DFT results

* Ti6PdAu in Pm-3, Li substituting for Pd, 1 in 4: TM density of electronic states g(E) within roughly 0.4 eV on either side of the Fermi level 1.247 states/eV per atom
* chalcopyrite CdSiAs₂ in I-42d, No. 122, Mo incorporated on the Cd sublattice, x_Mo = 25%: r²SCAN calculated E_LUMO − E_HOMO 0.000 eV
* Cu3GaAl2Se6 in C2, P substituting for Se (site 4 of 6), 1 in 12: r²SCAN substitutional energy 1.1 eV
* V in Pm-3n, No. 223, (001) face, t_film = 8.9 Å: LDA density of electronic states g(E) within roughly 0.2 eV on either side of the Fermi level 1.586 states/eV per atom
* Nb₆Mo₅Co in Immm, No. 71, (001) face, t_film = 20.2 Å: r²SCAN average nearest-neighbor distance 2.719 Å, film thickness (nucleus to nucleus) 18.02 Å, separation of the closest pair of atoms 2.659 Å
* NbMo in Fd-3m, No. 227, (111) face, t_film = 11.1 Å: HISS calculated Eg 0.0 eV
* Ti₄Nb₄Mo₇Pb in Cmmm, No. 65, pair in the middle configuration: HSE06 (remark: doubtful: it includes the strain energy of another functional's geometry) pair interaction energy (negative = attractive) 0.083 eV
* Ni₆Zn₂C in Fm-3m, No. 225, (111) face, t_film = 12.5 Å: PET-OMat-S (machine-learned potential) surface energy γ 1.8 J m⁻²
* Ba₆Zn₃InGe₄ in C2, No. 5: r²SCAN density of electronic states g(E) within roughly 0.4 eV on either side of the Fermi level 0.527 states/eV per atom, enthalpy of mixing ΔH_mix from the Immm end members Ba₃Zn₂Ge₂ and Ba₃In₂Ge₂ 3.527 meV/atom
* Ti6CO2 in Pnnm, (001) surface, 8.9 Å film: HSE06 density of electronic states g(E) within roughly 0.2 eV on either side of the Fermi level 0.543 states/eV per atom
* Pb₄SnSe₂Te₃ in Imm2, No. 44, (010) face, t_film = 9.5 Å: HISS (remark: doubtful: it includes the strain energy of another functional's geometry) surface energy γ 0.2 J m⁻²
* TlCrVI₆ in P312, No. 149: HSE06 hole effective mass (harmonic mean over directions) 2.000 m_e, maximum local spin moment 3.250 μB
* KPbBr3 in Cmcm: HSE06 calculated Eg 3.7 eV
* HfCrAl4 in Pmma, Sc substituting for Hf, 25% Sc: vdW-DF-C09 density of electronic states g(E) within roughly 0.4 eV on either side of the Fermi level 0.579 states/eV per atom, DOS spin polarization near EF -7.78 %, net spin magnetisation per cell 4.493 μB, maximum local spin moment 1.374 μB
* TaW₃S₂Se₆ in P-6m2, No. 187, neutral native S interstitial, 48-atom supercell: r²SCAN+D3(BJ) greatest distance moved by any host atom 1.522 Å
* chalcopyrite CdSnAs2 in I-42d, Y substituting for Cd, 1 in 8: GGA-PBEsol substitutional energy -0.9 eV
* Sc₄In₃N₇ in Imm2, No. 44, O incorporated on the N sublattice (site 3 of 7), 1/14 substitution: HSE06 (remark: doubtful: it includes the strain energy of another functional's geometry) substitutional energy -2.1 eV
* HfZr₂ in Cmcm, No. 63, (001) face, t_film = 5.1 Å: r²SCAN electron work function 4.1 eV
* InAl₂P₃ in R3, No. 146, neutral P vacancy (site 3 of 4), 48-atom host supercell, chemical potentials taken from the elemental phases: HSE06 (remark: doubtful: it includes the strain energy of another functional's geometry) formation energy 4.4 eV
* LaYBi in P4/nmm, No. 129, (100) face, t_film = 6.9 Å: r²SCAN+SOC electron work function 3.1 eV
* Co₂PtNi₃ in Amm2, No. 38, (010) face, t_film = 6.4 Å: HSEsol (remark: doubtful: it includes the strain energy of another functional's geometry) surface energy γ 2.0 J m⁻²
* IrPdGe₂ in Pmn2₁, No. 31, (010) face, t_film = 11.1 Å: GGA-PBEsol density of electronic states g(E) within roughly 0.2 eV on either side of the Fermi level 0.515 states/eV per atom
* Bi₂Te₂S in P-1, No. 2: HSE06 calculated maximum bandgap in the neighbourhood of the Fermi energy 0.813 eV, calculated E_LUMO − E_HOMO 0.813 eV; vs experiment: Bi2Te2S (R-3m): band gap = 0.22 eV (polycrystal, from the Seebeck coefficient against temperature)
* KNO₂ in P2₁/c, No. 14, (010) face, t_film = 9.5 Å: HSE06 ionisation energy 6.2 eV